scheelite-type PbWO4 (space group I41/a), (001) surface, 9.0 Å film by PBE0@PBE => ionization potential (IP) 8.14 eV
AuC$_{4}$IrRb$_{4}$ (space group P$\bar{3}$m1), (11$\bar{2}$0) face, 11.0 Å film by PBE => ionization potential (IP) 1.88 eV
3R-moly disulfide, freestanding sheet, 2 layers by HSE06@PBE (remark: doubtful) => ionization potential (IP) 5.61 eV; vs experimental value: MoS2 (2H monolayer, P63/mmc): ionisation energy 6.02 eV (monolayer, UPS)
In3AlGa2S3Se3, sheet by LAK (remark: doubtful) => ionization potential (IP) 6.02 eV